Computed values

Crystal, Space group, Method, Remark, Volume [Å³/atom], measured
CoAuAl3, P3m1, DFT-LDA, -, 14.7, -
CdSnAs2, R-3m, PET-OMAD-S (machine-learned potential), -, 22.3, -
AlIn3PAs3, Pm, DFT (PBEsol), -, 26.3, -
Pt12Pd2Au, C2/m, DFT (PBEsol), -, 15.0, -
In2GaAlN4, Pm, DFT (PBE), -, 13.4, -
YF3, Pm-3m, DFT (PBEsol), -, 20.3, YF3 (Pnma): volume = 11.96 Å³/atom (diffraction)
cubic antiperovskite Ba3NAs, -, DFT (PBEsol), -, 30.6, -
Co4AlFe3, Im-3m, DFT (PBE), -, 11.6, -
Si5Ge2C, P-42m, DFT (PBEsol), -, 17.7, -
zincblende SiSn, -, BLYP, -, 30.1, -
Sn4S5Se3, Pm, PET-OMAD-S+D3(BJ) (machine-learned potential), -, 22.1, -
In2Ga2As2SbP, Pm, DFT (PBEsol), -, 26.0, -
HfTi3O8, Immm, GFN1-xTB (tight binding), -, 9.7, -
Ga3PAs2, Imm2, DFT (r2SCAN), -, 21.9, -
SiGeCO6, P2, DFT-LDA, -, 11.8, -
Tl4Al4P4Sb3As, P3m1, DFT (r2SCAN), -, 27.2, -
TlPbI3, Cmcm, DFT (r2SCAN), -, 42.3, volume = 40.81 Å³/atom (diffraction)
4H-Ge, P63/mmc, DFT (PBEsol), -, 23.5, "Ge (Fd-3m): volume = 22.64 Å³/atom (298 K, diffraction)"
manganosite (MnO), -, DFT (PBE), not the ground state, 11.0, volume = 10.99 Å³/atom (diffraction)
K3NaCu4Mo4N8, I-4m2, PET-OMAD-S (machine-learned potential), -, 15.8, -
Sc3Al2N5, Immm, DFT (PBEsol), -, 10.1, -
BaSr2Zr3O9, P-3m1, DFT (PBE), -, 14.8, -
Hg, P6_3/mmc, PET-OMat-S (machine-learned potential), -, 32.6, Hg (P21/c): volume = 45.13 Å³/atom (diffraction)
LaPd2As2, Fmmm, vdW-DF-cx, -, 19.2, -